Calculated properties

When TlV4O10 (C2/m) is measured, the volume is 13.49 Å³/atom (diffraction). DFT (r2SCAN) predicts that TlV4O10 (space group C2/m) has a volume per atom of 13.5 Å3/atom.
r²SCAN+rVV10 predicts that Ba3HgIn (space group Pmc21) has a volume per atom of 41.9 Å3/atom.
hybrid DFT (HSE06) gives La4Al2O9 (space group P21/c) a volume per atom of 15.7 Å3/atom.
DFT (r2SCAN) predicts that Mg2CdSe3 (space group Cc) has a volume per atom of 27.1 Å3/atom.
DFT (r2SCAN) gives Cu2Si (space group Fm-3m) a volume per atom of 13.7 Å3/atom.
r²SCAN+rVV10 gives Cu8Mg16PtIn7Se32 (space group P1) a volume per atom of 25.0 Å3/atom.
DFT (r2SCAN) gives NaRh4As3 (space group P4/mmm) a volume per atom of 16.7 Å3/atom.
r²SCAN+rVV10 predicts that Sn5SbTe4 (space group I4/m) has a volume per atom of 30.8 Å3/atom.
DFT (r2SCAN) predicts that Bi2InO4F (space group P4/mmm) has a volume per atom of 14.8 Å3/atom.
DFT (r2SCAN) gives GaSbO2 (space group P63/mmc) a volume per atom of 13.6 Å3/atom.
DFT (PBEsol) predicts that Zr6CoAs2 (space group P-62m) has a volume per atom of 18.7 Å3/atom.
As measured, AgAsO3 (Pca21) has a volume of 13.57 Å³/atom (diffraction). r²SCAN+rVV10 gives AgAsO3 (space group P-1) a volume per atom of 14.0 Å3/atom.
r²SCANh gives Lu7GaTa8O32 (space group C2) a volume per atom of 12.0 Å3/atom.
In experiments on Mn3GaC (Pm-3m), the volume is 11.83 Å³/atom (diffraction). optB86b-vdW predicts that antiperovskite Mn3GaC (space group Pm-3m) has a volume per atom of 10.8 Å3/atom.
r²SCAN+U gives MgFe(CO3)2 (space group R-3) a volume per atom of 9.5 Å3/atom.
r²SCANh gives Ba8CrZn7As8F8 (space group I-4m2) a volume per atom of 21.5 Å3/atom.
As measured, HfO2 (P21/c) has a volume of 11.53 Å³/atom (diffraction). hybrid DFT (HSE06) gives rutile HfO2 (space group P42/mnm) a volume per atom of 12.6 Å3/atom.
r²SCAN+rVV10 predicts that In2MoO6 (space group P42/mnm) has a volume per atom of 12.2 Å3/atom.
DFT (r2SCAN) predicts that Zn8RhTi7N16 (space group P1) has a volume per atom of 12.0 Å3/atom.
DFT (r2SCAN) predicts that Mg2Mn2Ta2O9 (space group P-3c1) has a volume per atom of 11.2 Å3/atom.
In the lab, Ag2MoO4 (Fd-3m) shows a volume of 14.45 Å³/atom (298 K, diffraction). DFT (r2SCAN) predicts that Ag2MoO4 (space group Fd-3m) has a volume per atom of 14.3 Å3/atom.
DFT (r2SCAN) gives Zn2Sn2Sb3As (space group C2) a volume per atom of 29.9 Å3/atom.
DFT (r2SCAN) predicts that CaNi3P2 (space group C2/m) has a volume per atom of 13.4 Å3/atom.
DFT (r2SCAN) gives ScRhAl (space group Pnma) a volume per atom of 16.9 Å3/atom.